Calculated properties

crystal & space group & system & method & remark & result & experimental value \\
\hline
Sr3Ir2NiO9 & P63/mmc, No. 194 & - & PBE+U & - & magnetic moment 0.00 μB per atom & - \\
LaNbO4 & Cmmm, No. 65 & - & mBJ & - & me* 1.12 mₑ & - \\
Bi-I & - & - & DFT-PBE & - & single-crystal elastic constant C44 7.67 GPa & C44 11.3 GPa (single crystal, 293 K, ultrasonic) \\
GeFe2O4 & I41/amd, No. 141 & - & PBE+U & - & largest local magnetic moment (spin contribution) 3.740 Bohr magnetons & GeFe2O4 (Fd-3m): ordered moment 4.05 μB (for Fe, the largest amplitude of a modulated moment, at 1.8 K, by neutron diffraction, on a powder) \\
Ag2CO3 & C2/m, No. 12 & - & DFT (r2SCAN) & - & hole eff. mass (directional harmonic avg.) 1.497 mₑ & - \\
PbMnSe2 & I41/amd, No. 141 & keeping the CaMnSe2 lattice & DFT-PBEsol & - & magnetic moment 0.00 μB per atom & - \\
ordered CdS0.5Te0.5 & Cm, No. 8 & - & DFT-PBEsol & - & average Cd-site bond length (6 nearest neighbors) 2.908 angstrom & - \\
Zn2Ge2AsP3 & C2 & - & HSE06@PBE & - & calculated direct band gap 1.928 eV & - \\
TiSnS4 & P-3m1, No. 164 & +1.6% biaxial strain parallel to (0001) & PBEsol0 & - & calculated direct band gap 1.787 eV & - \\
ScInYGaN4 & P2/m, No. 10 & +1.6% uniaxial strain parallel to [100] & GLLB-SC & - & hole eff. mass (directional harmonic avg.) 0.563 mₑ & - \\
AgSrAsS3 & Cc, No. 9 & - & DFT-PBE & - & V/N 24.8 Å3/atom & - \\
MgZn2Te3 & Imm2, No. 44 & under biaxial strain of +3% in the (001) plane, other dimensions fixed & mBJ & - & hole eff. mass (directional harmonic avg.) 0.394 mₑ & - \\
TiSiC2 & P3m1, No. 156 & keeping the HfSiC2 lattice & DFT-PBE & - & calculated band gap 0.97 eV & - \\
SrAl2PbO6 & P4/mmm & at 2 GPa & DFT (LDA) & - & V/N 10.3 Å3/atom & - \\
CoRu & R-3m, No. 166 & - & DFT (LDA) & not the ground state; doubtful & magnetic moment 0.22 μB per atom & - \\
spinel Sn3N4 & Fd-3m, No. 227 & - & DFT-PBE & - & calculated direct band gap 0.209 eV & band gap 1.55 eV (γ, spinel) \\